First-principles data

With r²SCAN, we obtain for tetragonal Nb₆MoCr (I4/mmm) (remark: without LO-TO splitting) a highest Γ-point phonon frequency of 257 cm-1.

Calculations on a Cd(In) center in triclinic H₂InAsO₅ (P1̄) (site fraction 1/4) with GGA-PBEsol yield a cell spin magnetic moment of 1 Bohr magnetons and a largest single-site spin moment (m_max) of 0.376 Bohr magnetons.

With HSE06, we obtain for a V(In) (q = 0) center (site 4 of 4) in triclinic In₄Ga₃As₇ (P1) (simulation box of 28 atoms) a calculated largest spacing between adjacent energy levels near the Fermi level of 0.452 eV and a calculated gap between the highest occupied and lowest unoccupied levels of 0.000 eV.

With PET-OMAD-S+D3(BJ) (machine-learned potential), we obtain for monoclinic ScSbSe₃ (P2₁/m) a formation energy per atom of -0.95 eV/atom.

With r²SCAN, we obtain for tetragonal MnNiSn₄ (I422) a magnetic moment of 0.50 Bohr magnetons per atom.

Calculations on monoclinic ZrNb₃Fe₄P₄ (Pm) with GGA-PBEsol yield a density of states within about 0.4 eV of the Fermi energy of 0.574 states/eV per atom, a Voigt–Reuss–Hill shear modulus of 144.9 GPa, a VRH Young's modulus of 365.9 GPa, an ω_max(Γ) of the simulation cell of 442.4 cm-1, a ΔH_mix relative to ZrFeP (Pnma) and NbFeP (Pnma) of 1.565 meV atom⁻¹ and a VRH Poisson's ratio of 0.262.

With PET-OMat-S (machine-learned potential), we obtain for PbSnSe2 (R-3m) a mean atomic volume of 28.9 Å^3/atom.

With r²SCAN, we obtain for monoclinic Ta₅Cu(110) surface (C2/m) (film 6.4 angstroms in thickness) a mean nearest-neighbor separation of 2.696 angstrom, a distance between the top and bottom atomic planes of the slab of 4.803 angstrom and a min. internuclear distance of 2.659 angstrom.

Calculations on trigonal CoPt(101̄0) surface (P3̄m1) (film 4.6 angstroms in thickness) with MACE-MPA-0 (machine-learned potential) yield a specific surface energy of 1.77 J/m².

With optB88-vdW, we obtain for Ta substituting for Nb in NbIr2Rh (P4/mmm) (25% Ta) (remark: doubtful: the k-mesh, or the interpolation on it, may be too coarse) a density of states within about 0.4 eV of the Fermi energy of 0.492 states/eV per atom.

Calculations on Al substituting for Ga in RhPtGa4 (P4/mmm) (1 in 16) with HSE06 yield a substitution energy E_sub of -0.44 eV.

Calculations on tetragonal Co₅Pd(110) surface (P4/mmm) (film 7.2 angstroms in thickness) with r²SCAN yield a magnetic moment of 1.64 Bohr magnetons per atom.

Calculations on an In(Ga) center (4-fold site) in tetragonal ordered CaIr₂Ga₁.₅Al₀.₅ (P4̄m2) (site fraction 1/12) with r2SCAN+SOC (remark: doubtful: it includes the strain energy of another functional's geometry) yield a substitution energy E_sub of 0.80 eV.

With r²SCAN, we obtain for orthorhombic ordered Al₀.₂₅Ga₀.₇₅Sb₀.₅As₀.₅ (Amm2) (remark: doubtful: two programs disagree under PBEsol) a mean atomic volume of 27.2 Å^3/atom.

With r²SCAN, we obtain for trigonal HfWN(112̄0) surface (P3m1) (film 4.7 angstroms in thickness) an electron work function of 3.07 eV.

Calculations on the (110) surface of ScPt2Zn (P4/mmm) (9.3 Å film) with vdW-DF yield an electron work function of 4.10 eV.

With r2SCAN+D3(BJ), we obtain for Re substituting for Sn in SnS2 (I41/amd) (1 in 8) a cell spin magnetic moment of 3 Bohr magnetons and a largest single-site spin moment (m_max) of 1.829 Bohr magnetons.

With GFN1-xTB (tight binding), we obtain for monoclinic ordered Ge₀.₃₇₅Sn₀.₃₇₅Si₀.₂₅ (Cm) a Voigt–Reuss–Hill shear modulus of 25.21 GPa, a VRH Young's modulus of 67.52 GPa, an ω_max(Γ) of the simulation cell of 429.8 cm-1, a ΔH_mix relative to Ge₃Si₅ (I4̄2m) and Ge₃Sn₅ (I4̄2m) of -3.007 meV atom⁻¹, a VRH Poisson's ratio of 0.340 and an empirical-model Hv of 3.806 GPa.

With GGA-PBEsol, we obtain for an Al(W) center (12-fold site) in A15 tungsten (site fraction 1/32) a density of states within about 0.4 eV of the Fermi energy of 0.464 states/eV per atom.

With rVV10, we obtain for Fe substituting for Mo in alpha-MoO3 (Pnma) (6.25% Fe) (remark: doubtful: the cells may differ in a second way, such as a distortion that only some of them made, so their differences needn't come from the stated change) a calculated largest spacing between adjacent energy levels near the Fermi level of 0.394 eV and a calculated gap between the highest occupied and lowest unoccupied levels of 0.394 eV. Experimentally, undoped MoO3 (orthorhombic alpha-MoO3, Pnma) has a band gap of 3.2 eV.

With r²SCAN, we obtain for monoclinic Hf₅In₂ (C2/m) a formation energy per atom of -0.15 eV/atom.

Calculations on tetragonal MgAg₂GeO₄ (I4̄) with LDA (remark: doubtful: it includes the strain energy of another functional's geometry) yield a formation energy per atom of -1.46 eV/atom.

With LDA, we obtain for cubic ordered K₀.₇₅Na₀.₂₅H (Pm3̄m) a Voigt–Reuss–Hill shear modulus of 13.89 GPa, a VRH Young's modulus of 33.56 GPa, a VRH Poisson's ratio of 0.208, a polycrystalline longitudinal sound velocity of 4.862 km s⁻¹, a shear sound speed (polycrystalline) of 2.953 km s⁻¹ and a Debye temperature derived from elastic moduli of 365.3 K.

With RS-DDH, we obtain for tetragonal actinium oxychloride (P4/nmm) a calculated band-gap energy of 6.65 eV.